Q: What does mBEEF give for Pd1 V6 W1 in I4/mmm, no. 139?
A: The V/N is 13.5 Å3/atom.

Task: estimate the HSE03 result for Au3 W1 in Pmmn, no. 59.
Answer: electronic density of states near the Fermi level (within about 0.4 eV) 0.827 states/eV per atom

Q: What does HSE06 hybrid DFT give for VAu5Ag2 in I4/mmm (remark: doubtful: it includes the strain energy of another functional's geometry)?
A: The ΔHf is -0.11 eV atom⁻¹.

Q: What does DFT (PBEsol) give for Ga1 Ni2 Ti1 in P4/mmm, no. 123 (-0.8% biaxial strain in the (001) plane)?
A: The V/N is 12.5 Å3/atom.
In experiments on unstrained Ga1 Ni2 Ti1 (Fm-3m), the volume is 12.71 Å³/atom (diffraction).